With r2SCAN+D3(BJ), we obtain for selenium (R$\bar{3}$m, rhombohedral) (under 8 GPa) a volume of 21.6 Å³ per atom. As measured, Se (P21/c) at ambient pressure has a volume of 30.13 Å³/atom (diffraction). With r2SCAN, we obtain for NiRuIrMgC (Pmmm, orthorhombic) a mass density of 10.38 g/cm^3, a mean nearest-neighbour distance of 2.123 Å, a unit-cell edge length a of 3.797 Å, a lattice parameter b of 4.041 Å, a length of lattice vector c of 4.048 Å and an avg. NN distance at the Ni site (2 neighbors) of 1.899 Å. With MACE-MPA-0 (machine-learned potential), we obtain for Fe3Ir (P63/mmc) (+3% biaxial strain in the (0001) plane) a volume of 13.1 Å³ per atom. With ωB97X, we obtain for K2AgAuCl5F (Fmm2) a calculated minimum direct energy gap of 6.173 eV. With WC, we obtain for Ag$_{2}$BaSiS$_{3}$Se (Cmm2, orthorhombic) a hole effective mass m$_{h}$* harmonically averaged over directions of 0.424 m₀. Calculations on RbCrSe2O8 (P-3) (on the lattice of RbCrS2O8) with LDA+U yield a magnetic moment of 0.25 μB/atom. With PET-OMat-S (machine-learned potential), we obtain for Al$_{7}$P$_{2}$As$_{3}$N$_{2}$ (R3m, rhombohedral) a ΔE$_{f}$ of -0.49 eV/atom. With GW (G₀W₀@r2SCAN), we obtain for C$_{6}$H$_{8}$N$_{2}$ (P2$_{1}$/c, monoclinic) (under 1.5 GPa) a calculated minimum direct energy gap of 5.262 eV. With LDA, we obtain for BaAuP (I-4m2) a volume of 24.4 Å³ per atom. Calculations on Mg2Ta2O7 (Fd-3m) with MACE-MPA-0 (machine-learned potential) yield a volume of 12.5 Å³ per atom. With HISS, we obtain for GaPd$_{6}$Zr (Cmmm, orthorhombic) (P4/mmm-ordered) a calculated E$_{g}$ of 0.00 eV. With PBEsol, we obtain for ZrAl$_{2}$BaO$_{6}$ (R32, rhombohedral) (under 12 GPa) a volume of 10.1 Å³ per atom. Calculations on Co$_{2}$Fe$_{2}$Mn$_{3}$ (R3m, rhombohedral) with PBEsol yield a density of states within about 0.2 eV of the Fermi energy of 1.480 states/eV per atom. Calculations on Ga6Al2Se5S3 (P3m1) with rev-vdW-DF2 yield a calculated E$_{g}$ of 1.05 eV. Calculations on PtSrTeO$_{6}$ (P312, trigonal) with N12 yield a volume of 14.1 Å³ per atom. With PBEsol, we obtain for Ag$_{3}$CrSe$_{4}$ (P$\bar{4}$3m, cubic) a magnetic moment of 0.14 μB/atom.